compound  space group  system  method  remark  volume [Å³ per atom]  expt.
CGe₂Sn  P3m1  -  rev-vdW-DF2  -  21.5  -
CsGe₂H₆K  Pm  -  r2SCAN meta-GGA  -  19.6  -
C₁₆H₁₁BrO  P2₁/c  -  r²SCAN+D3(BJ)  doubtful: the cell isn't fully relaxed  10.3  volume = 10.64 Å³/atom (153 K, diffraction)
IrMn₂  C2/m  -  MACE-MPA-0 (machine-learned potential)  -  12.2  -
CaHfO₆Pb₂  F4̄3m  -  DFT (PBEsol)  -  14.2  -
Mg2HfO4  C2/m  -  TPSS  -  12.9  -
PdSe2  P21/c  -  rVV10  -  22.8  PdSe2 (Pbca): volume = 21.20 Å³/atom (diffraction)
OPb  Fm3̄m  -  vdW-DF2  -  19.9  OPb (P4/nmm): volume = 19.88 Å³/atom (300 K, diffraction)
HgSeTeZn  C2  ordered P1 structure with 50% unlike-atom pairs  HSE06 hybrid DFT  -  29.0  -
PbS  Amm2  +1% (001) biaxial strain  HSE06 hybrid DFT  -  33.3  unstrained PbS (Fm-3m): volume = 25.98 Å³/atom (200 K, diffraction)
Ga₅NiU  P4/mmm  -  r2SCAN meta-GGA  not the ground state; doubtful  17.4  volume = 17.32 Å³/atom (diffraction)
C₁₄H₈ClNO₂  P2₁2₁2₁  under 4.5 GPa pressure  r²SCAN+D4  -  8.6  C14H8ClNO2 (P212121) at ambient pressure: volume = 10.99 Å³/atom (294 K, diffraction)